| Compound | Symmetry | Case | experimental value | Functional | Remark | Result |
|---|---|---|---|---|---|---|
| L12 AgPt3 | Pm-3m | - | volume = 14.83 Å³/atom (diffraction) | LDA | - | atomic volume 15 Å3/atom |
| rocksalt PbSe | - | +1.5% [001] uniaxial strain | unstrained PbSe (Fm-3m): electron mass = 0.3 m_e (density-of-states) | SCAN | - | average electron effective mass 0.14 mₑ |
| antifluorite Li2S | Fm-3m | at 3 GPa | - | HSE06 | - | computed E_gap 4.3 eV |
| ZrHfO4 | I41/a, No. 88 | - | - | SCAN | - | computed E_gap 4.8 eV |
| Na4Mg3ZnAs4 | I-42m, No. 121 | - | - | PBE0@PBE | - | computed E_gap 2.1 eV |
| hexagonal diamond Si | - | - | Si (Fd-3m): volume = 20.02 Å³/atom (298 K, diffraction) | SCC-DFTB (tight binding) | - | atomic volume 20 Å3/atom |
| zincblende ZnS | F-43m, No. 216 | - | band gap = 3.6 eV (sphalerite) | HSE06 | - | computed E_gap 3.5 eV |
| AlB2-type HfB2 | P6/mmm, No. 191 | at 5 GPa | - | PET-MAD-S 1.6 (machine-learned potential) | without LO-TO splitting | highest phonon wavenumber at q = 0 (without LO–TO splitting) 800 cm^-1 |
| alpha-Sn | Fd-3m | - | volume = 34.19 Å³/atom (diffraction) | PBE | - | atomic volume 37 Å3/atom |
| wurtzite AlN | P63mc, No. 186 | +2% [11-20] uniaxial strain | unstrained AlN (2H, P63mc): band gap = 6.2 eV (direct) | PBEsol | - | computed E_gap 3.9 eV |
| WNbGeSi3 | P4mm | - | - | r²SCAN | - | formation energy -0.3 eV atom⁻¹ |
| NaCl-type NaI | - | - | a = 6.46 Å (300 K), density = 3.67 g/cm³ (nominal density) | PBEsol | - | lattice constant a 6.408 Å; density 3.783 g/cc; ⟨d_NN⟩ 3.204 Å; mean Na–neighbor distance (6 nearest neighbors) 3.204 Å |
| β-cristobalite SiO2 | I-42d | -1% uniaxial strain along [001] | unstrained SiO2 (P3221): volume = 12.55 Å³/atom (diffraction) | PBEsol | - | atomic volume 15 Å3/atom |
| vacancy-ordered double perovskite Rb2SnBr6 | Fm-3m, No. 225 | - | - | LDA | - | computed E_gap 1.1 eV |
| B2 TiRu | Pm-3m | - | - | r²SCAN | - | electronic DOS in a window of about ±0.2 eV centered on the Fermi energy 0.238 states/eV per atom; average v_F 6.665 10⁵ m/s |
| cubic antiperovskite Ca3NSb | - | - | volume = 22.87 Å³/atom (diffraction) | LAK | - | atomic volume 23 Å3/atom |
| antiperovskite Sr3NSb | Pm-3m, No. 221 | - | band gap = 1.15 eV (powder, diffuse reflectance) | PBE0 | - | computed E_gap 1.6 eV |
| BeZnS2 | P-4m2 | -1.2% uniaxial strain along [100] | - | PET-OMAD-S (machine-learned potential) | - | ΔE vs. the undeformed cell 0.910 meV atom⁻¹; σ_uniaxial (tensile > 0) -1.466 GPa |
| NiWMoAl | F-43m, No. 216 | fixed TiWMoAl cell | - | PBEsol | - | total magnetic moment per atom 0.0 Bohr magnetons per atom |
| PtCuAl4 | I422, No. 97 | - | - | PBEsol | - | computed E_gap 0.0 eV |
| fluorite-type AuIn2 | - | - | - | PET-OMAD-S (machine-learned potential) | without LO-TO splitting | highest phonon wavenumber at q = 0 (without LO–TO splitting) 116 cm^-1 |
| Cu3Au-type ScPt3 | - | +4.5% [001] uniaxial strain | - | r²SCAN | - | resistivity ρ at 300 K 20 uOhm cm |
| PbGaSiH | P3m1, No. 156 | - | - | PBEsol | - | lowest optical-branch frequency at the BZ center (negative for an imaginary mode) -31.62 cm^-1 |
| cubic SrCl2 | - | at 4.5 GPa | SrCl2 (Fm-3m) at ambient pressure: volume = 28.23 Å³/atom (diffraction) | revPBE+D3 | - | atomic volume 27 Å3/atom |